Computed values

At the OFR2 level, C15 LuFe2 [Fd-3m] shows a m_spin(Lu) of 0.28 μB and a m_spin(Fe) of 1.88 μB. Experiment gives it an ordered moment of 1.67 μB (for Fe, polarized neutron scattering).
According to optB86b-vdW, LuCo3 [R-3m] has a m_spin(Lu) of 0.15 μB and a m_spin(Co) of 1.49 μB.